Calculated properties

r2SCAN+rVV10 run on Y2CI2 (P-3m1), sheet, 2 layers finished: direction-averaged hole mass m_h (harmonic mean) = 0.367 m₀
DFT (PBEsol) run on CsNaHgF6 (#149), neutral O interstitial, 27-atom cell, from the pure elements finished: formation energy E_f = 0.8 eV
HSE12 run on orthorhombic copper germanate (#51) (remark: not the ground state) finished: calculated band gap = 3.6 eV [measured: optical gap = 3.5 eV (roughly, at an unstated temperature, from the absorption edge)]
DFT (PBEsol) run on ordered Sc0.875Al0.125N (#47), C substituting for N (site 1 of 4), 1 in 16 finished: substitutional energy = 4.0 eV
hybrid DFT (HSE06) run on K2NaTiOF5 (#107) finished: lattice parameter a = 5.909 Å, lattice parameter c = 8.433 Å, crystal density = 2.933 g cm⁻³, mean nearest-neighbour distance = 2.123 Å, shortest interatomic distance = 1.681 Å
HISS run on ordered Sb2S0.5Se0.5Te2 (#160) finished: calculated largest eigenvalue gap in the neighborhood of the Fermi level = 0.266 eV, calculated gap between the highest occupied and lowest unoccupied levels = 0.266 eV
r2SCAN+rVV10 run on Sr2HfBiO6 (#14), (010) surface plane, 11.9 Å film finished: calculated band gap = 1.7 eV
HSE06+D3(BJ) run on OsO2Cl2 (#139), freestanding sheet, 2 layers finished: work function φ = 7.3 eV
DFT (LDA) run on hexagonal lanthanum oxide (#164) (remark: doubtful: it includes the strain energy of another functional's geometry) finished: heat of formation = -3.7 eV/atom [measured: formation enthalpy = -1794 kJ/mol (A-type)]
SevenNet-l3i5 (machine-learned potential) run on Na5HCl4 (#139) finished: volume per atom = 22 Å^3/atom
TM run on Na2RaAs2 (#139), P substituting for As, 1 in 18 finished: calculated gap between the highest occupied and lowest unoccupied levels = 0.000 eV
EAM (force field) run on NiAgCu3 (#160) finished: K_0 = 118 GPa
HSEsol run on La2Ni4AgP3 (#115), neutral Ni self-interstitial, 30-atom cell finished: average DOS within approximately ±0.4 eV of the Fermi level = 0.346 states/eV per atom
DFT (r2SCAN) run on V5CAs3 (P63/mcm) finished: average DOS within approximately ±0.4 eV of the Fermi level = 0.814 states/eV per atom
B3LYP run on ordered Cd0.2Zn0.8Se0.2Te0.8 (#8) finished: calculated largest eigenvalue gap in the neighborhood of the Fermi level = 2.254 eV, calculated gap between the highest occupied and lowest unoccupied levels = 2.254 eV
r2SCAN+rVV10 run on Fe2Ir9Ni (P4/mmm), neutral Ni vacancy, 48-atom cell finished: average DOS within approximately ±0.4 eV of the Fermi level = 1.027 states/eV per atom, spin polarization ratio near the Fermi energy = 14.89 %, net magnetic moment of the simulation cell (spin only) = 30.66 μB, largest local magnetic moment (spin contribution) = 3.201 μB